Relaxed structures from a DFT study of interstitial Mo in CdSe (P63mc)

They can include metastable forms and reference structures, such as a clean host or a free molecule. Learned potentials proposed many of the starting structures, and made any amorphous part.

A periodic cell (Cd24MoSe24, charge +4, atomic moments summing to 1.8 μB), relaxed in r2SCAN+rVV10:
49
Lattice="8.6326 0 -7.0431 -4.3163 7.476 -7.0431 4.3163 7.476 7.0431" pbc="T T T"
Mo 4.719 7.317 -12.98
Cd 4.481 4.82 -10.378
Se 6.483 8.82 -7.965
Se 2.005 8.759 -7.947
Se 4.366 5.006 -7.823
Cd 2.239 6.341 -7.018
Cd 6.46 6.355 -7.029
Cd 4.232 9.783 -7.048
Cd 8.563 10.149 -6.972
Cd 4.239 2.528 -6.939
Cd -0.081 9.99 -6.907
Se 8.624 2.13 -4.761
Se -2.198 6.225 -4.632
Se 6.861 13.823 -4.548
Se 6.479 6.158 -4.415
Se 2.286 6.378 -4.403
Se 4.378 9.867 -4.437
Se 8.544 9.938 -4.363
Se 4.237 2.524 -4.302
Se 0.046 10.04 -4.284
Cd 4.73 12.316 -3.712
Cd 0.298 4.97 -3.622
Cd 6.378 1.289 -3.502
Cd 10.703 8.713 -3.533
Cd -2.086 8.779 -3.507
Cd 4.336 5.007 -3.415
Cd 8.653 5.179 -3.446
Cd 6.452 8.605 -3.408
Cd 2.204 8.809 -3.382
Cd 2.516 13.513 -1.245
Se -0.022 5.24 -1.029
Se 4.704 12.276 -1.044
Se 8.444 4.819 -0.871
Se 10.72 8.757 -0.86
Se 4.203 4.971 -0.785
Se 6.508 8.606 -0.774
Se 2.085 8.89 -0.77
Se -0.02 12.821 -0.656
Se 2.012 1.113 -0.616
Cd -0.143 2.793 -0.379
Cd 10.365 6.286 -0.085
Cd 2.136 6.372 0.01
Cd 6.356 6.15 0.131
Cd 4.363 9.871 0.054
Se 2.201 6.215 2.663
Se 4.26 9.972 2.712
Se 6.688 6.178 2.855
Cd 4.357 5.062 3.549
Cd 6.415 8.737 3.533

A periodic cell (Cd24MoSe24, charge +2, atomic moments summing to 3.5 μB), relaxed in r2SCAN+rVV10:
49
Lattice="8.6326 0 -7.0431 -4.3163 7.476 -7.0431 4.3163 7.476 7.0431" pbc="T T T"
Mo 4.298 7.473 -13.163
Se 4.392 4.89 -7.898
Se 2.064 8.676 -7.904
Se 6.489 8.829 -7.903
Cd 6.158 13.409 -7.156
Cd 2.272 6.201 -7.052
Cd 4.391 2.402 -6.968
Cd 6.401 6.348 -7.04
Cd 4.235 9.861 -7.03
Cd 8.672 10.017 -6.969
Se -2.358 6.369 -4.552
Se 8.604 2.382 -4.518
Se 6.574 13.749 -4.497
Se 4.261 2.518 -4.352
Se 6.425 6.202 -4.423
Se 2.126 6.306 -4.433
Se 0.049 10.026 -4.364
Se 4.385 9.953 -4.412
Se 8.696 9.89 -4.331
Cd -0.018 5.034 -3.678
Cd 8.588 4.948 -3.635
Cd 4.356 12.458 -3.644
Cd 2.119 1.273 -3.468
Cd 6.373 1.284 -3.463
Cd 4.249 5.022 -3.512
Cd 6.504 8.671 -3.505
Cd -2.083 8.833 -3.469
Cd 2.211 8.778 -3.502
Cd 8.618 12.343 -3.46
Cd 0.042 12.503 -3.476
Se 8.38 4.828 -0.993
Se -0.044 5.269 -1.035
Se 4.541 12.329 -0.995
Se 4.215 4.958 -0.875
Se 6.569 8.665 -0.866
Se 2.177 8.805 -0.866
Se 2.038 1.214 -0.793
Se 0.015 12.567 -0.784
Se 10.966 8.581 -0.72
Cd 2.489 13.555 -0.173
Cd 0.001 2.904 -0.129
Cd 4.24 2.487 0.047
Cd 6.34 6.206 0.029
Cd 2.169 6.335 0.018
Cd 4.407 9.874 0.021
Se 2.155 6.176 2.665
Se 6.5 6.27 2.668
Se 4.275 9.993 2.667
Cd 2.214 8.636 3.603

A periodic cell (Cd24MoSe24, charge +5, net moment 1 μB), relaxed in HSE06:
49
Lattice="8.6326 0 -7.0431 -4.3163 7.476 -7.0431 4.3163 7.476 7.0431" pbc="T T T"
Mo 4.895 7.111 -12.732
Se 1.958 8.762 -7.896
Se 6.477 8.82 -7.887
Se 4.317 5.077 -7.837
Cd 8.411 2.701 -7.243
Cd 4.2 9.811 -7.082
Cd 4.215 2.581 -7.019
Cd 2.167 6.333 -6.992
Cd 6.459 6.339 -7.033
Cd -0.13 9.994 -6.881
Cd 8.578 10.108 -6.941
Se 8.653 1.92 -4.654
Se 6.876 13.89 -4.67
Se 4.404 9.838 -4.476
Se 4.321 2.577 -4.38
Se -2.115 6.153 -4.428
Se 6.446 6.185 -4.411
Se 2.227 6.37 -4.385
Se 8.576 9.931 -4.352
Se 0.102 10.013 -4.277
Cd 4.693 12.266 -3.755
Cd 10.77 8.777 -3.534
Cd 6.337 1.269 -3.425
Cd 0.494 4.825 -3.354
Cd 4.298 5.041 -3.433
Cd 8.622 5.308 -3.423
Cd 6.479 8.621 -3.409
Cd 2.269 8.796 -3.368
Cd -2.03 8.904 -3.387
Cd 8.532 12.259 -3.312
Cd 2.445 13.63 -1.487
Se 4.626 12.378 -1.128
Se 8.512 4.855 -0.875
Se 10.65 8.824 -0.919
Se 4.177 4.947 -0.803
Se 0.011 5.145 -0.843
Se 6.446 8.664 -0.772
Se 2.073 8.856 -0.777
Se 0.084 12.809 -0.495
Se 1.893 0.984 -0.351
Cd 10.507 6.328 -0.292
Cd 6.365 6.151 -0.063
Cd 4.291 9.989 -0.051
Cd 2.169 6.379 0.073
Se 4.272 10.022 2.62
Se 2.208 6.262 2.72
Se 6.679 6.155 2.757
Cd 6.464 8.742 2.959
Cd 4.354 5.036 3.42

A periodic cell (Cd24MoSe24, charge +2, net moment 2 μB), relaxed in HSE06 with forces of up to 0.12 eV/Å left:
49
Lattice="8.6326 0 -7.0431 -4.3163 7.476 -7.0431 4.3163 7.476 7.0431" pbc="T T T"
Cd 4.358 5.068 -10.533
Cd 2.22 8.635 -10.481
Cd 6.397 8.767 -10.513
Se 4.21 5.182 -7.827
Se 2.354 8.566 -7.782
Se 6.248 8.739 -7.809
Cd 1.742 5.97 -7.19
Cd 4.253 10.426 -7.176
Cd 6.753 6.093 -7.105
Cd 8.517 9.952 -6.956
Cd 4.356 2.647 -6.914
Cd 0.105 9.848 -6.946
Mo 4.411 7.434 -6.253
Se 2.394 6.316 -4.585
Se 4.345 9.714 -4.57
Se 8.587 2.547 -4.391
Se -2.118 6.287 -4.389
Se 6.242 6.424 -4.426
Se 6.447 13.649 -4.4
Se 4.392 2.45 -4.293
Se -0.046 9.964 -4.319
Se 8.684 10.049 -4.33
Cd 0.078 5.039 -3.657
Cd 8.535 5.086 -3.701
Cd 4.268 12.363 -3.683
Cd 2.206 1.206 -3.504
Cd 2.101 8.744 -3.475
Cd 4.32 4.886 -3.373
Cd 6.589 8.849 -3.351
Se 0.153 4.927 -0.991
Se 8.528 5.301 -1.037
Se 3.993 12.299 -1.032
Se 2.242 1.207 -0.857
Se 2.028 8.677 -0.858
Se -0.161 12.423 -0.859
Se 4.345 4.897 -0.775
Se 6.474 8.892 -0.759
Se 10.782 8.855 -0.837
Cd 0.087 2.44 0.001
Cd 2.225 6.215 0.047
Cd 6.361 6.385 0.022
Cd 10.741 6.363 -0.007
Cd 4.177 9.888 0.045
Cd 1.967 13.692 0.002
Se 6.425 6.199 2.642
Se 2.122 6.313 2.662
Se 4.388 9.995 2.662
Cd 4.245 5 3.541
Cd 2.215 8.801 3.57

A periodic cell (Cd24MoSe24, charge +1, net moment 3 μB), relaxed in HSE06:
49
Lattice="8.6326 0 -7.0431 -4.3163 7.476 -7.0431 4.3163 7.476 7.0431" pbc="T T T"
Mo 4.52 7.317 -13.327
Cd 2.151 8.682 -10.541
Se 2.117 8.668 -7.91
Se 4.354 4.879 -7.826
Se 6.493 8.832 -7.816
Cd -1.839 6.168 -7.208
Cd 6.121 13.427 -7.063
Cd 4.487 2.36 -6.983
Cd 2.243 6.204 -6.991
Cd 6.39 6.332 -7.022
Cd 4.234 9.899 -6.98
Cd 8.667 10.059 -6.908
Se 8.667 2.307 -4.545
Se 4.369 2.51 -4.37
Se 6.452 6.21 -4.391
Se 2.122 6.268 -4.37
Se -2.402 6.389 -4.383
Se 4.357 9.941 -4.355
Se 0.051 10.022 -4.353
Se 6.472 13.665 -4.416
Se 8.711 9.924 -4.277
Cd -0.12 5.077 -3.687
Cd 8.587 4.872 -3.628
Cd 4.306 12.453 -3.562
Cd 2.175 1.336 -3.533
Cd 4.281 5.003 -3.5
Cd 6.523 8.685 -3.484
Cd 2.187 8.753 -3.466
Cd -2.065 8.822 -3.386
Cd 8.579 12.387 -3.392
Se 8.353 4.849 -0.973
Se -0.084 5.227 -1.014
Se 2.159 1.395 -0.902
Se 4.233 5.016 -0.861
Se 4.497 12.35 -0.92
Se 6.578 8.707 -0.836
Se 2.149 8.802 -0.829
Se -0.144 12.562 -0.78
Se 11.042 8.529 -0.746
Cd 0.073 2.833 -0.156
Cd 4.327 2.537 0.037
Cd 2.111 6.311 0.007
Cd 4.388 9.883 0.035
Cd 6.344 6.247 0.059
Se 2.116 6.175 2.654
Se 6.458 6.28 2.705
Se 4.287 10.011 2.667
Cd 4.311 5.029 3.58
Cd 2.235 8.635 3.614

A periodic cell (Cd24MoSe24, charge +3, net moment 3 μB), relaxed in DD-RSH-CAM:
49
Lattice="8.6326 0 -7.0431 -4.3163 7.476 -7.0431 4.3163 7.476 7.0431" pbc="T T T"
Mo 4.314 7.474 -13.206
Se 4.411 4.891 -7.893
Se 2.015 8.665 -7.903
Se 6.49 8.864 -7.898
Cd 2.298 6.2 -7.042
Cd 6.404 6.379 -7.047
Cd 4.204 9.837 -7.046
Cd 4.372 2.405 -6.94
Cd -0.101 9.958 -6.938
Cd 8.667 10.062 -6.941
Se 8.613 2.226 -4.598
Se -2.377 6.389 -4.601
Se 6.722 13.821 -4.605
Se 6.422 6.186 -4.432
Se 2.133 6.312 -4.43
Se 4.397 9.949 -4.432
Se 4.218 2.5 -4.318
Se 8.695 9.889 -4.319
Se 0.06 10.06 -4.317
Cd 8.582 4.943 -3.677
Cd -0.005 5.035 -3.675
Cd 4.365 12.439 -3.68
Cd 6.347 1.293 -3.457
Cd 4.243 5.013 -3.504
Cd 6.51 8.658 -3.499
Cd -2.044 8.812 -3.453
Cd 2.221 8.784 -3.489
Cd 2.069 1.262 -3.435
Cd 10.837 8.626 -3.441
Cd 8.659 12.331 -3.446
Cd 0.065 12.544 -3.444
Se 8.347 4.789 -1.043
Se -0.04 5.31 -1.043
Se 4.605 12.312 -1.047
Se 4.185 4.931 -0.864
Se 6.575 8.641 -0.859
Se 2.166 8.843 -0.851
Se 1.933 1.15 -0.693
Se 10.976 8.574 -0.695
Se 0.019 12.698 -0.697
Cd -0.055 2.959 -0.159
Cd 10.397 5.948 -0.164
Cd 2.583 13.511 -0.161
Cd 6.323 6.179 0.01
Cd 2.173 6.364 0.016
Cd 4.421 9.863 0.015
Se 2.161 6.159 2.672
Se 6.53 6.273 2.667
Se 4.264 9.993 2.671

A periodic cell (Cd24MoSe24, charge +2, net moment 4 μB), relaxed in DD-RSH-CAM:
49
Lattice="8.6326 0 -7.0431 -4.3163 7.476 -7.0431 4.3163 7.476 7.0431" pbc="T T T"
Cd 6.34 8.768 -10.466
Cd 2.219 8.709 -10.43
Se 4.299 4.852 -7.962
Se 6.217 8.635 -7.75
Se 2.322 8.626 -7.704
Cd 6.598 5.947 -7.262
Cd 2.009 5.919 -7.204
Cd 4.268 10.452 -7.111
Cd 8.518 9.874 -7.023
Cd 0.024 9.853 -6.911
Mo 4.297 7.597 -6.035
Se 6.267 6.381 -4.571
Se 2.369 6.367 -4.53
Se 8.57 2.601 -4.364
Se -2.155 6.301 -4.354
Se 8.666 9.955 -4.406
Se 4.31 10.058 -4.438
Se 6.488 13.735 -4.353
Se 4.373 2.429 -4.332
Se -0.104 9.98 -4.286
Cd 0.045 5.06 -3.653
Cd 8.604 5.125 -3.654
Cd 8.652 12.438 -3.579
Cd 2.164 1.263 -3.488
Cd 4.339 4.886 -3.453
Cd 6.51 8.844 -3.462
Cd 2.113 8.86 -3.49
Cd 4.274 12.578 -3.54
Se 0.162 4.926 -1.005
Se 8.57 5.316 -1.008
Se 2.067 8.687 -0.886
Se 6.413 8.763 -0.858
Se 10.839 8.769 -0.871
Se 4.113 12.4 -0.913
Se 2.197 1.211 -0.846
Se 4.339 4.857 -0.84
Se -0.097 12.381 -0.833
Cd 0.06 2.471 0.021
Cd 2.238 6.217 -0.008
Cd 6.339 6.297 0.044
Cd 10.816 6.312 0.039
Cd 4.212 9.924 -0.006
Cd 2.011 13.701 0.044
Cd 8.639 9.853 0.067
Se 2.152 6.323 2.615
Se 4.378 10.038 2.62
Se 6.395 6.258 2.665
Cd 2.232 8.803 3.536
Cd 4.245 5.021 3.569

A periodic cell (Cd24MoSe24, charge +1, net moment 5 μB), relaxed in DD-RSH-CAM with forces of up to 0.14 eV/Å left:
49
Lattice="8.6326 0 -7.0431 -4.3163 7.476 -7.0431 4.3163 7.476 7.0431" pbc="T T T"
Mo 4.348 7.397 -12.853
Se 4.34 4.991 -7.921
Se 2.088 8.719 -7.903
Se 6.475 8.762 -7.909
Cd -1.892 6.141 -7.119
Cd 2.214 6.247 -7.021
Cd 6.462 6.277 -7.047
Cd 4.271 9.896 -7.031
Cd 8.611 10.049 -7.032
Se 8.633 2.425 -4.434
Se 4.301 2.524 -4.399
Se -2.113 6.227 -4.402
Se 6.478 6.217 -4.412
Se 2.184 6.263 -4.389
Se 4.335 9.922 -4.399
Se 8.619 9.968 -4.393
Se 6.468 13.711 -4.428
Se 0.033 10.027 -4.35
Cd 8.632 4.964 -3.589
Cd 4.311 12.398 -3.559
Cd 2.19 1.25 -3.482
Cd 6.407 1.265 -3.483
Cd 0.082 4.955 -3.538
Cd 4.324 5.002 -3.5
Cd -2.08 8.746 -3.487
Cd 2.168 8.739 -3.479
Cd 6.492 8.688 -3.502
Cd 10.768 8.728 -3.522
Cd 8.643 12.427 -3.5
Cd 0.03 12.511 -3.438
Se 8.495 4.884 -0.939
Se 4.271 4.986 -0.86
Se 0.01 5.093 -0.901
Se 6.484 8.681 -0.863
Se 10.77 8.718 -0.863
Se 4.473 12.352 -0.918
Se 2.126 1.223 -0.823
Se 2.127 8.767 -0.839
Se 0.007 12.586 -0.771
Cd -0.044 2.649 -0.111
Cd 10.55 6.169 -0.109
Cd 6.418 6.205 0.034
Cd 2.173 6.287 0.046
Cd 4.333 9.888 0.045
Cd 8.605 9.978 0.001
Cd 4.267 2.518 0.055
Se 2.171 6.227 2.686
Se 6.501 6.237 2.677
Se 4.327 9.942 2.685

A periodic cell (Cd24MoSe24, net moment 4 μB), relaxed in DD-RSH-CAM with forces of up to 0.11 eV/Å left:
49
Lattice="8.6326 0 -7.0431 -4.3163 7.476 -7.0431 4.3163 7.476 7.0431" pbc="T T T"
Cd 2.317 8.79 -10.434
Cd 3.713 4.551 -9.435
Se 6.419 8.638 -8.109
Se 2.218 8.726 -7.817
Cd 8.61 2.505 -7.043
Se 4.358 5.01 -7.024
Cd -2.082 6.2 -7.007
Cd 4.425 9.974 -7.03
Cd 2.052 6.3 -6.817
Cd 6.63 6.362 -6.827
Cd 4.386 2.361 -6.743
Mo 8.042 12.04 -5.072
Se 8.763 9.586 -4.812
Se 6.369 13.973 -4.671
Se 8.692 2.551 -4.416
Se -2.464 6.005 -4.406
Se 0.008 9.885 -4.406
Se 4.429 10.035 -4.404
Se 2.009 6.264 -4.208
Se 6.486 6.334 -4.21
Se 4.371 2.439 -4.141
Cd -2.183 8.526 -3.738
Cd 4.266 5.02 -3.603
Cd 2.273 8.791 -3.58
Cd 0.003 12.375 -3.568
Cd 4.407 12.567 -3.649
Cd -0.217 5.047 -3.46
Cd 8.663 5.038 -3.54
Cd 6.625 8.892 -3.465
Cd 2.172 1.186 -3.435
Se 10.771 8.868 -1.021
Se 4.386 12.515 -0.962
Se 4.32 4.993 -0.909
Se 8.591 4.966 -0.905
Se 2.32 8.729 -0.947
Se -0.012 12.459 -0.863
Se 2.152 1.229 -0.798
Se -0.009 5.018 -0.819
Se 6.565 8.789 -0.82
Cd 0.006 9.814 -0.403
Cd 10.697 6.364 -0.277
Cd 4.336 2.523 -0.027
Cd 2.188 6.245 -0.025
Cd 6.448 6.259 -0.029
Cd 4.388 10.055 0.007
Se 2.219 6.227 2.637
Se 6.446 6.216 2.634
Se 4.458 10.058 2.645
Cd 2.327 8.763 3.382

A periodic cell (Cd24MoSe24, charge +4, net moment 2 μB), relaxed in DD-RSH-CAM:
49
Lattice="8.6326 0 -7.0431 -4.3163 7.476 -7.0431 4.3163 7.476 7.0431" pbc="T T T"
Mo 4.517 7.354 -12.99
Se 4.402 4.941 -7.972
Se 1.936 8.701 -7.917
Se 6.456 8.861 -7.866
Cd 8.434 2.929 -7.103
Cd 2.329 6.261 -7.076
Cd 6.411 6.372 -7.07
Cd 4.147 9.844 -7.077
Cd 8.64 10.034 -6.948
Se 6.767 13.981 -4.745
Se -2.273 6.42 -4.624
Se 8.676 2.176 -4.54
Se 6.445 6.154 -4.461
Se 2.156 6.316 -4.465
Se 4.396 9.838 -4.47
Se 4.191 2.538 -4.363
Se 8.647 9.942 -4.338
Se 0.103 10.094 -4.309
Cd 8.604 4.964 -3.65
Cd 4.136 12.22 -3.598
Cd 6.328 1.401 -3.458
Cd 0.276 4.843 -3.528
Cd 4.264 5.035 -3.502
Cd 6.529 8.612 -3.496
Cd 2.213 8.744 -3.462
Cd 8.58 12.38 -3.511
Cd 10.778 8.701 -3.436
Cd -1.955 8.863 -3.382
Se 8.387 4.803 -1.028
Se -0.012 5.27 -0.974
Se 4.664 12.284 -1.042
Se 4.176 4.933 -0.869
Se 6.528 8.62 -0.871
Se 10.878 8.664 -0.75
Se 2.133 8.818 -0.841
Se 1.837 1.139 -0.666
Se 0.069 12.687 -0.626
Cd 10.451 6.072 -0.334
Cd 2.619 13.528 -0.333
Cd 6.332 6.153 -0.009
Cd 4.384 9.835 0.005
Cd 8.611 9.916 0.04
Cd 4.145 2.509 0.127
Cd 2.194 6.356 0.074
Se 2.164 6.204 2.723
Se 6.526 6.255 2.663
Se 4.272 9.924 2.655
Cd 4.364 5.1 3.628
Cd 6.413 8.714 3.58

A periodic cell (Cd24MoSe24, charge +6), relaxed in DD-RSH-CAM with forces of up to 0.11 eV/Å left:
49
Lattice="8.6326 0 -7.0431 -4.3163 7.476 -7.0431 4.3163 7.476 7.0431" pbc="T T T"
Mo 5.026 7.196 -12.901
Se 4.339 9.182 -11.674
Se 4.321 5.107 -7.853
Se 2.008 8.709 -7.927
Se 6.493 8.788 -7.926
Cd 8.362 2.655 -7.238
Cd 4.232 9.782 -7.095
Cd 4.207 2.63 -7.011
Cd 6.468 6.318 -7.024
Cd 2.16 6.301 -6.946
Cd 0.033 10.049 -6.927
Cd 8.583 9.998 -6.915
Se 6.875 13.899 -4.736
Se -2.069 6.152 -4.576
Se 4.405 9.861 -4.496
Se 4.295 2.629 -4.372
Se 6.411 6.247 -4.409
Se 2.192 6.37 -4.351
Se 0.154 9.996 -4.328
Se 8.567 9.978 -4.339
Cd 4.739 12.284 -3.781
Cd 10.758 8.81 -3.544
Cd 6.165 1.15 -3.437
Cd 4.296 5.09 -3.407
Cd 8.554 5.379 -3.381
Cd 6.465 8.672 -3.389
Cd 2.313 8.793 -3.359
Cd -1.925 8.852 -3.408
Cd 0.486 4.823 -3.286
Cd 8.527 12.323 -3.33
Cd 2.41 13.468 -1.452
Se 4.659 12.351 -1.142
Se 8.444 4.821 -0.866
Se 10.611 8.822 -0.927
Se 4.17 4.993 -0.777
Se 0.03 5.1 -0.763
Se 6.47 8.671 -0.753
Se 2.103 8.86 -0.773
Se 1.97 1.004 -0.442
Cd 10.374 6.352 -0.278
Se 0.016 12.85 -0.347
Cd 6.358 6.181 -0.023
Cd 4.322 9.987 -0.023
Cd 2.159 6.4 0.122
Se 4.254 10.05 2.64
Se 6.675 6.19 2.846
Se 2.163 6.277 2.763
Cd 6.446 8.785 3.011
Cd 4.333 5.029 3.222

A periodic cell (Cd24MoSe24, charge +5, net moment 1 μB), relaxed in DD-RSH-CAM with forces of up to 0.11 eV/Å left:
49
Lattice="8.6326 0 -7.0431 -4.3163 7.476 -7.0431 4.3163 7.476 7.0431" pbc="T T T"
Mo 4.894 7.115 -12.738
Se 1.951 8.761 -7.899
Se 6.476 8.824 -7.884
Se 4.321 5.081 -7.832
Cd 8.411 2.711 -7.248
Cd 4.195 9.808 -7.079
Cd 4.216 2.582 -7.018
Cd 2.168 6.334 -6.99
Cd 6.461 6.345 -7.026
Cd -0.137 9.992 -6.883
Cd 8.576 10.116 -6.943
Se 8.659 1.919 -4.66
Se 6.885 13.891 -4.68
Se 4.407 9.837 -4.473
Se 4.32 2.577 -4.377
Se -2.119 6.154 -4.443
Se 6.449 6.181 -4.407
Se 2.227 6.373 -4.383
Se 8.571 9.928 -4.352
Se 0.106 10.016 -4.278
Cd 4.701 12.272 -3.768
Cd 10.767 8.776 -3.534
Cd 6.34 1.27 -3.428
Cd 0.485 4.834 -3.358
Cd 4.297 5.042 -3.432
Cd 8.621 5.274 -3.435
Cd 6.478 8.617 -3.403
Cd 2.27 8.799 -3.367
Cd -2.021 8.904 -3.383
Cd 8.533 12.254 -3.306
Cd 2.459 13.628 -1.489
Se 4.64 12.373 -1.135
Se 8.506 4.846 -0.88
Se 10.652 8.823 -0.917
Se 4.172 4.946 -0.801
Se 0.01 5.156 -0.846
Se 6.447 8.658 -0.761
Se 2.071 8.861 -0.774
Se 0.089 12.82 -0.498
Se 1.886 0.983 -0.356
Cd 10.502 6.322 -0.3
Cd 6.363 6.143 -0.053
Cd 4.292 9.99 -0.049
Cd 2.168 6.383 0.076
Se 4.266 10.026 2.623
Se 2.204 6.257 2.725
Se 6.68 6.152 2.763
Cd 6.46 8.743 2.962
Cd 4.352 5.037 3.43

A periodic cell (Cd24MoSe24, charge +2, net moment 2 μB), relaxed in DD-RSH-CAM with forces of up to 0.15 eV/Å left:
49
Lattice="8.6326 0 -7.0431 -4.3163 7.476 -7.0431 4.3163 7.476 7.0431" pbc="T T T"
Cd 4.36 5.067 -10.526
Cd 2.22 8.634 -10.478
Cd 6.398 8.767 -10.505
Se 4.222 5.185 -7.817
Se 2.355 8.569 -7.778
Se 6.245 8.729 -7.799
Cd 1.743 5.97 -7.194
Cd 4.253 10.429 -7.181
Cd 6.756 6.093 -7.113
Cd 8.513 9.949 -6.958
Cd 4.356 2.647 -6.915
Cd 0.106 9.848 -6.946
Mo 4.397 7.439 -6.233
Se 2.384 6.313 -4.587
Se 4.342 9.727 -4.574
Se 8.587 2.546 -4.388
Se -2.117 6.288 -4.388
Se 6.251 6.416 -4.442
Se 6.449 13.648 -4.396
Se 4.393 2.451 -4.293
Se -0.047 9.963 -4.319
Se 8.683 10.049 -4.331
Cd 0.079 5.04 -3.658
Cd 8.536 5.085 -3.701
Cd 4.268 12.362 -3.682
Cd 2.206 1.205 -3.505
Cd 2.103 8.743 -3.477
Cd 4.319 4.89 -3.379
Cd 6.584 8.846 -3.361
Se 0.16 4.923 -0.994
Se 8.528 5.309 -1.04
Se 3.991 12.296 -1.033
Se 2.245 1.205 -0.857
Se 2.026 8.675 -0.858
Se -0.164 12.421 -0.858
Se 4.348 4.896 -0.779
Se 6.473 8.895 -0.765
Se 10.783 8.858 -0.837
Cd 0.09 2.44 0.002
Cd 2.227 6.214 0.047
Cd 6.361 6.388 0.023
Cd 10.741 6.365 -0.006
Cd 4.175 9.887 0.045
Cd 1.966 13.69 0.003
Se 6.425 6.197 2.643
Se 2.121 6.314 2.663
Se 4.389 9.996 2.663
Cd 4.244 4.999 3.541
Cd 2.215 8.802 3.569

A periodic cell (Cd24MoSe24, charge +2, net moment 4 μB), relaxed in DD-RSH-CAM with forces of up to 0.21 eV/Å left:
49
Lattice="8.6326 0 -7.0431 -4.3163 7.476 -7.0431 4.3163 7.476 7.0431" pbc="T T T"
Cd 6.384 8.766 -10.468
Cd 2.216 8.709 -10.447
Se 4.31 4.913 -7.92
Se 6.245 8.64 -7.756
Se 2.316 8.619 -7.707
Cd 6.666 5.983 -7.283
Cd 1.953 5.928 -7.217
Cd 4.286 10.412 -7.088
Cd 8.533 9.909 -7.016
Cd 0.04 9.895 -6.931
Mo 4.266 7.526 -6.072
Se 6.259 6.388 -4.578
Se 2.353 6.379 -4.54
Se 8.584 2.573 -4.359
Se 8.658 9.977 -4.397
Se 4.296 10.082 -4.43
Se 4.364 2.431 -4.336
Se -2.153 6.286 -4.322
Se -0.094 10.006 -4.3
Se 6.47 13.731 -4.339
Cd 0.049 5.029 -3.658
Cd 8.597 5.092 -3.643
Cd 2.157 1.277 -3.47
Cd 4.328 4.891 -3.479
Cd 2.115 8.87 -3.486
Cd 6.481 8.856 -3.506
Cd 8.631 12.445 -3.53
Cd 4.242 12.59 -3.539
Se 0.195 4.883 -1.012
Se 8.583 5.279 -1.005
Se 4.37 4.886 -0.862
Se 2.06 8.676 -0.883
Se 6.437 8.779 -0.888
Se 10.825 8.767 -0.861
Se 4.082 12.364 -0.912
Se 2.221 1.205 -0.83
Se -0.093 12.406 -0.832
Cd 0.062 2.432 0.035
Cd 2.254 6.202 -0.013
Cd 6.38 6.322 0.029
Cd 4.226 9.882 -0.001
Cd 10.8 6.311 0.052
Cd 8.635 9.898 0.055
Cd 2.021 13.701 0.078
Se 2.129 6.309 2.609
Se 4.353 10.009 2.624
Se 6.382 6.286 2.653
Cd 2.197 8.779 3.546
Cd 4.243 5.042 3.571

A periodic cell (Cd24MoSe24, charge +1, net moment 3 μB), relaxed in DD-RSH-CAM:
49
Lattice="8.6326 0 -7.0431 -4.3163 7.476 -7.0431 4.3163 7.476 7.0431" pbc="T T T"
Mo 4.484 7.353 -13.296
Cd 2.15 8.666 -10.552
Se 2.119 8.661 -7.918
Se 4.374 4.889 -7.837
Se 6.502 8.849 -7.824
Cd -1.814 6.219 -7.229
Cd 4.49 2.377 -6.995
Cd 2.256 6.199 -6.998
Cd 6.397 6.346 -7.022
Cd 4.239 9.89 -6.985
Cd 6.106 13.426 -7.04
Cd 8.667 10.071 -6.893
Se 8.674 2.274 -4.582
Se 4.38 2.518 -4.38
Se 6.451 6.207 -4.396
Se 2.118 6.263 -4.378
Se -2.393 6.368 -4.42
Se 4.347 9.917 -4.358
Se 6.423 13.64 -4.397
Se 8.705 9.925 -4.265
Se 0.046 10.035 -4.346
Cd -0.113 5.062 -3.684
Cd 2.187 1.344 -3.554
Cd 8.576 4.854 -3.638
Cd 4.279 5.006 -3.499
Cd 2.171 8.742 -3.465
Cd 6.519 8.684 -3.474
Cd 4.257 12.415 -3.542
Cd -2.062 8.802 -3.397
Cd 8.56 12.4 -3.404
Se 8.353 4.832 -0.984
Se -0.077 5.248 -1.026
Se 2.194 1.397 -0.919
Se 4.229 5.029 -0.86
Se 4.506 12.338 -0.91
Se 6.585 8.698 -0.825
Se 2.143 8.812 -0.825
Se 11.048 8.531 -0.732
Se -0.105 12.605 -0.735
Cd 0.096 2.844 -0.201
Cd 4.354 2.557 0.041
Cd 2.114 6.32 0.015
Cd 4.386 9.873 0.042
Cd 6.355 6.236 0.065
Se 2.104 6.165 2.664
Se 6.441 6.279 2.715
Se 4.28 9.997 2.677
Cd 4.293 5.036 3.61
Cd 2.224 8.627 3.624

A periodic cell (Cd24MoSe24, charge +1, net moment 5 μB), relaxed in DD-RSH-CAM with forces of up to 0.12 eV/Å left:
49
Lattice="8.6326 0 -7.0431 -4.3163 7.476 -7.0431 4.3163 7.476 7.0431" pbc="T T T"
Mo 4.269 7.458 -12.827
Se 4.348 4.961 -7.923
Se 2.104 8.693 -7.914
Se 6.474 8.756 -7.928
Cd 2.211 6.216 -7.043
Cd 6.444 6.279 -7.041
Cd 4.279 9.884 -7.042
Cd -0.036 9.958 -7.012
Cd 8.625 10.001 -7.036
Se 4.295 2.523 -4.383
Se 8.637 2.461 -4.435
Se -2.13 6.235 -4.407
Se 6.466 6.24 -4.409
Se 2.197 6.264 -4.41
Se 4.341 9.939 -4.411
Se 0.044 10.008 -4.369
Se 8.641 9.952 -4.391
Se 6.477 13.706 -4.423
Cd 8.628 5.018 -3.58
Cd 4.298 12.412 -3.557
Cd 2.174 1.255 -3.468
Cd 6.411 1.28 -3.492
Cd 0.087 4.983 -3.548
Cd 4.327 5.007 -3.49
Cd 2.184 8.733 -3.49
Cd 6.49 8.72 -3.494
Cd 10.792 8.739 -3.48
Cd -2.086 8.755 -3.513
Cd 8.657 12.411 -3.504
Cd 0.034 12.481 -3.453
Se 8.474 4.881 -0.937
Se 4.271 4.967 -0.853
Se 0.008 5.127 -0.908
Se 6.49 8.688 -0.856
Se 2.151 8.752 -0.85
Se 4.436 12.366 -0.918
Se 2.114 1.218 -0.815
Se 10.81 8.697 -0.82
Se -0.009 12.536 -0.786
Cd -0.011 2.696 -0.108
Cd 10.556 6.117 -0.125
Cd 2.36 13.599 -0.072
Cd 6.403 6.216 0.039
Cd 4.334 9.902 0.047
Cd 8.627 9.956 0.018
Cd 2.188 6.277 0.063
Se 2.186 6.238 2.699
Se 6.491 6.25 2.679
Se 4.325 9.964 2.687
